First-principles data

Compound & Symmetry & Case & Functional & Volume [Å3/atom] & experiment \\
\hline
C15 NbCr2 & - & ε_biax = +2% in the (001) plane & SevenNet-l3i5 (machine-learned potential) & 14 & unstrained NbCr2 (Fd-3m): volume 14.13 Å³/atom (diffraction) \\
SiGe & Ama2 & uniaxial strain ε = -2% along [010] & MACE-MPA-0 (machine-learned potential) & 22 & - \\
Ba2ZrPbO6 & P4/mmm & ε_biax = +1.2% in the (001) plane & SevenNet-l3i5 (machine-learned potential) & 16 & - \\
In2GaSe2S2 & P3m1 & pressurized to 2 GPa & PBE+D3(BJ) & 24 & - \\